Computed values

We ran DFT-HSE06 on Zn3In2Se6 [R3] and found that its formation energy is -0.77 eV/atom. When orthorhombic Y3Ir3Al [Cmcm] is calculated with DFT-r2SCAN, the formation energy is -0.96 eV/atom. When monoclinic Hf2O(AsO4)2 [C2/m] is calculated with DFT-r2SCAN, the formation energy is -2.49 eV/atom. In experiments on CaF2 (Fm-3m), the formation enthalpy is -1215 kJ/mol (fluorite, 298 K). We ran r2SCAN+rVV10 on cubic CaF2 [Fm-3m] and found that its formation energy is -4.29 eV/atom. When Cu2MgSnS4 [I-42m] is calculated with r2SCAN+rVV10, the formation energy is -0.74 eV/atom. When monoclinic TbNiZn11 [C2/m] is calculated with DFT-r2SCAN, the formation energy is -0.25 eV/atom. As measured, MnS (Fm-3m) has a formation enthalpy of -214 kJ/mol (298 K, thermochemical tables). We ran DFT-r2SCAN on alpha-MnS and found that its formation energy is -1.08 eV/atom. We ran DFT-r2SCAN on cubic AgCr2Se4 [Fd-3m] and found that its formation energy is -0.65 eV/atom. We ran r2SCAN+rVV10 on trigonal InGeTe3 [P-31m] and found that its formation energy is -0.26 eV/atom. When rhombohedral Hf4CN3 [R-3m] is calculated with DFT-r2SCAN, the formation energy is -1.72 eV/atom. When triclinic MgMn4O8 [P-1] is calculated with r2SCAN+U, the formation energy is -2.07 eV/atom. We ran DFT-r2SCAN on monoclinic Zn2Sn2AsP3 [C2] and found that its formation energy is -0.27 eV/atom.